Computed values

Mg3HgTeSe3 (space group Imm2) by RS-DDH → calculated bandgap 1.60 eV
Ge2H6O2S (space group Cmcm), -1.5% [010] uniaxial strain by DD-r2SCANH → calculated bandgap 5.85 eV
Ba4Zr3S10 (space group I4/mmm), -3% uniaxial strain along [110] by DFT-LDA → calculated bandgap 0.16 eV
NbO2 (space group P21/c) by r2SCAN+rVV10 → calculated bandgap 0.40 eV; vs experimental value: NbO2 (I41/a): band gap 0.88 eV
CsS3 (space group P-1) by vdW-DF2 → calculated bandgap 1.66 eV
NbAs2 (space group C2/m), started as C2 by B3PW91 (remark: doubtful) → calculated bandgap 0.50 eV; vs experimental value: band gap 0 eV (a metal, no gap)
rhombohedral BN by DFT-LDA → calculated bandgap 3.95 eV; vs experimental value: optical gap 5.95 eV (3-layer polytype, 8 K, micro-photoluminescence)
Mg2Ta2O7 (space group C2/m), at the lattice parameters of Mg2V2O7 by DFT (PBEsol) → calculated bandgap 3.32 eV
Li6UO6 (space group R-3) by hybrid DFT (HSE06) → calculated bandgap 4.16 eV
RbMg3CdP3 (space group Pmm2) by hybrid DFT (HSE06) → calculated bandgap 1.83 eV
Sc5Co4In (space group P4/mmm) by HSE03 → calculated bandgap 0.00 eV
FeRhAl2 (space group P4/mmm) by hybrid DFT (HSE06) → calculated bandgap 0.00 eV
tetragonal perovskite KNbO3, [110], [001] shear strain component = +5.4% by hybrid DFT (HSE06) → calculated bandgap 3.41 eV
Cs2HgS2 (space group C2/m) by MN12-SX → calculated bandgap 2.19 eV
MoPt4Ni3 (space group I4/mmm) by GAM → calculated bandgap 0.00 eV
21R-SiC (space group R3m), +4.5% shear strain between [1-100] and [0001] by r2SCAN+D4 → calculated bandgap 1.99 eV; vs experimental value: unstrained SiC (21R, R3m): band gap 2.86 eV (exciton energy gap, at 4.2 or 6 K)
C22H18B2 (space group P21/c), at 4 GPa by r2SCAN0 → calculated bandgap 3.28 eV
C6H8Te4 (space group P1), under 4 GPa pressure by DFT-LDA → calculated bandgap 0.42 eV
zinc blende HgSe (space group F-43m) by WC → calculated bandgap 0.00 eV; vs experimental value: band gap 0.0 eV (zero-gap material)
Na2MnSnSe4 (space group I-4) by DD-PBE0 → calculated bandgap 2.02 eV
TiMnO3 (space group R3c) by LDA+U → calculated bandgap 2.16 eV
Nb4Ta3Mo2 (space group P-3m1), under 4 GPa pressure by hybrid DFT (HSE06) → calculated bandgap 0.00 eV
BiMoN3 (space group Ama2) by RS-DDH → calculated bandgap 1.17 eV
Au8Zn2Ga (space group C2/m) by hybrid DFT (HSE06) → calculated bandgap 0.00 eV